Simulation summary

WTi₂C₃ (space group #194) was studied in r²SCAN, where its atomic volume equals 10.1 Å³/atom.
Within evGW0, CdSiP₂ chalcopyrite is found to have a calculated electronic band gap of 2.22 eV. Experiment gives it a band gap of 2.2 eV.
ThSnH (space group Cmcm) was studied in r²SCAN, where its atomic volume equals 20.0 Å³/atom.
Within HSE, WTiNa₂O₆ (space group #146) is found to have a formation energy per atom of -2.45 eV per atom.
Rb2SnAs2 (space group Ibam) (element: As) was studied in GGA-PBE, where its As EFG V_zz equals -21.04 10²¹ V/m², its η_Q(As) equals 0.61, its ⁷⁵As quadrupole coupling constant equals 158.22 MHz and its ⁷⁵As NQR frequency equals 83.89 MHz.
Within r²SCAN, MgSrF₄ (space group #36) is found to have a maximum thickness-shear electromechanical coupling coefficient k² of 34.9 %.
SnSb₂Te₃I₂ (space group #166) was studied in HSE, where its calculated minimum direct band gap equals 0.95 eV.
demicheleite-(I) (BiSI) was studied in r2SCAN, of the electrons alone, where its birefringence equals 0.648 and its index of refraction (n) equals 2.943.
Within G0W0 with spin-orbit coupling, AlKTe₂ (space group #140) is found to have a calculated electronic band gap of 2.92 eV.
Within GGA-PBEsol, PtSrN (space group #131) is found to have a logarithmically averaged phonon energy ħω_log of 23.4 meV and a λ × mean-squared phonon energy of 215 meV².
Within r2SCAN+rVV10, ZnIBr₃ (space group #70) is found to have an atomic volume of 33.8 Å³/atom.
Within r²SCAN, Li6Nd8Ti16O47 (space group Pm) is found to have a formation energy per atom of -3.33 eV per atom.
Within at 0 K, r2SCAN, WAgSbO₆ (space group #46) is found to have a max. clamped EO coefficient r_ij of 12.11 pm/V, a clamped n³r along the optimal direction of 99.4 pm/V and a maximum clamped EO figure of merit n³r/ε_r (ε_r in the field direction) of 7.69 pm/V.
LaB₆ (space group #221) was studied in PET-OMat, Reuss's bound at 300 K (on a structure that the potential relaxed and DFT didn't), where its K_R (300 K, MLIP) equals 173 GPa. When it is measured, the bulk modulus is 173 GPa (CaB6 type).
RbB3O5 (space group C2) was studied in r²SCAN, where its atomic volume equals 11.8 Å³/atom. When RbB3O5 (P212121) is measured, the volume is 12.39 Å³/atom (diffraction).
Al₅NiCoLa (space group #44) was studied in r²SCAN, where its formation energy per atom equals -0.56 eV per atom.
Within r²SCAN, Cu₄BaSb₂ (space group #166) is found to have a net magnetic moment μ of 0.00 Bohr magnetons per atom.
PbHgMg (space group #216) was studied in r2SCAN, from the optical spectrum, where its intraband plasma frequency equals 4.71 eV.
Within the learned potential PET-MAD, at its own relaxed structure and not DFT's, Rh₃Cs₂S₆ (space group #162) is found to have a V_0 (MLIP-relaxed structure) of 24.31 Å³/atom, a formation energy from a machine learning potential at its own optimized geometries of -0.828 eV per atom and a MLIP energy above competing phases (MLIP-relaxed structures) of 11 meV atom⁻¹.
Ba₂RaO₂Te (space group #71) was studied in r²SCAN, where its formation energy per atom equals -2.50 eV per atom.
Within GGA-PBEsol, BiKF₄ (space group #166) is found to have a calculated minimum direct band gap of 4.67 eV.
Within isotropic Eliashberg theory in PBEsol, MoNbZr₂C₄ (space group #187) is found to have a superconducting T_c within the isotropic approximation to Eliashberg theory of 10.0 K.
Pb₄PdRh (space group #97) was studied in r²SCAN, where its net magnetic moment μ equals 0.00 Bohr magnetons per atom.
BaB₂C₅ (space group #5) was studied in PBEsol, at 300 K with vibrations, where its V(300 K) from PBEsol including phonons equals 13.27 Å³/atom.